Computed values

Formula & Space group & System & Theory & Remark & Result & measured \\
\hline
In2Cr3O8 & C2/m & - & r2SCAN & the magnetic order is undecided & net magnetic moment μ 0.00 Bohr magnetons per atom & - \\
(10-11) GdBaO2 surface & R-3m, no. 166 & - & r2SCAN+rVV10 & - & surface energy per unit area 0.86 J/m^2 & - \\
Ta4HfBa3O15 & P4/mbm, no. 127 & - & r2SCAN+rVV10 & - & net magnetic moment μ 0.00 Bohr magnetons per atom & - \\
In2Ba3O6 & I4/mmm, no. 139 & - & r2SCAN & - & surface energy γ of the (001) face with its energetically favored termination 0.422 J/m^2 & - \\
Al2Ti5C3 MAX phase & - & single niobium impurity atom & r2SCAN & - & E_sol(Nb) -0.39 eV; ΔH_sol(Nb) at saturation 0.03 eV; Nb solute misfit volume ΔV 1.0 Å³ & - \\
AgCa2SbO6 & P2_1/m, no. 11 & - & r2SCAN & - & net magnetic moment μ 0.00 Bohr magnetons per atom & - \\
La7ScTi8Sb8O48 & P312 & (11-20) surface & r2SCAN & perhaps lowered by a distortion & surface energy per unit area 2.04 J/m^2 & - \\
Al4Mo2Er & I4/mmm, no. 139 & - & r2SCAN & 4f moments left out & net magnetic moment μ 0.00 Bohr magnetons per atom & - \\
(2 1 1) InTiPd2 surface & Fm-3m, no. 225 & - & r2SCAN & - & vacuum work function 4.15 eV & - \\
(0 1 0) RuLa3 surface & Pnma, no. 62 & - & r2SCAN & - & surface energy per unit area 0.69 J/m^2 & - \\
Sr5Rh14B10 & Fmmm & - & r2SCAN & - & incompressibility 183 GPa & - \\
(0 0 1) AlRu2Y2 surface & Immm, no. 71 & - & the study of adsorption in HSE06 (starting from r2SCAN's structures) & - & hydrogen adsorption energy calculated with the HSE06 hybrid functional -0.671 eV & - \\
ThSe3 & P21/m & - & r2SCAN+rVV10 & - & barrier height for layer gliding 3.08 meV/Å^2; energy barrier for interlayer sliding at the more resistant gap if two exist 3.08 meV/Å^2 & - \\
ThNi2Si2 & I4/mmm & (001) surface, no spin & r2SCAN & - & surface energy per unit area 1.91 J/m^2 & - \\
InTi2N MAX phase & - & - & LDA & - & calculated E_gap 0.00 eV & band gap 0 eV (Cr2AlC type, a metal, no gap) \\
Cr4Al3Mg4SbS16 & P2/m, no. 10 & - & HSE06 & - & mass density 3.12 g/cm3; ΔE vs. competing phases 33 meV/atom & - \\
(1 0 0) Ga3Ca7N2 surface & Cmmm, no. 65 & - & r2SCAN & - & surface energy per unit area 0.70 J/m^2 & - \\
(1 0 0) Zn4Pt2Th surface & P4_2/mnm, no. 136 & - & r2SCAN & - & vacuum work function 3.25 eV & - \\
BiCuTe2 & Pnma & neutral Bi vacancy & r2SCAN & - & change in total cell magnetization due to one vacancy 0.00 μB & - \\
Mg2Mn3O7 & P-1 & (10-1) surface & r2SCAN & - & surface energy per unit area 0.99 J/m^2 & - \\
half-Heusler SnPdZr & - & - & r2SCAN+rVV10 & - & mass density 8.26 g/cm3; ΔE vs. competing phases -143 meV/atom; energy of cohesion 5.50 eV atom⁻¹ & density 8.32 g/cm³ (AgAsMg type, powder, X-ray density) \\
(0 1 0) GaCuPd3 surface & Cmmm, no. 65 & - & r2SCAN & - & surface energy per unit area 1.48 J/m^2 & - \\
Sn3Cd2O8 & C2/m, no. 12 & - & r2SCAN & - & calculated E_gap 1.88 eV & - \\
tetragonal Mo5Si3 & I4/mcm & (101) surface & PBEsol & - & surface energy per unit area 2.61 J/m^2 & - \\
Al2SrSiO3N2 & P2_12_12_1, no. 19 & - & an estimate of Ce³⁺'s light (PBEsol ΔSCF and a learned potential's force constants, scaled to measurement) & - & estimated E_em (Ce³⁺, 5d→4f) 2.93 eV & - \\
SnCo24Fe7 & Pm-3m, no. 221 & - & r2SCAN & - & cell volume per atom 11.3 Å³ per atom & - \\
Zn3Ba2F10 & C2/m, no. 12 & - & r2SCAN & - & heat of formation -3.25 eV atom⁻¹ & - \\
(1 1 1) FeZnLa2O6 surface & C2/m, no. 12 & - & r2SCAN & - & surface energy per unit area 0.84 J/m^2 & - \\
UTlF6 & Fm-3m, no. 225 & - & r2SCAN+rVV10 & - & calculated E_gap 2.14 eV & - \\
Ca8Sn15GeO40 & Cm & - & HSE06 & - & calculated band gap including spin-orbit coupling 3.27 eV; mass density 5.20 g/cm3; ΔE vs. competing phases 98 meV/atom & - \\
PtRh3H & Pm-3m, no. 221 & - & r2SCAN & - & mass density 14.23 g/cm3; ΔE vs. competing phases 53 meV/atom; energy of cohesion 4.84 eV atom⁻¹; DOS at E_F 1.40 per eV per atom & - \\
R-Nb2O5 & - & - & r2SCAN & - & incompressibility 159 GPa & - \\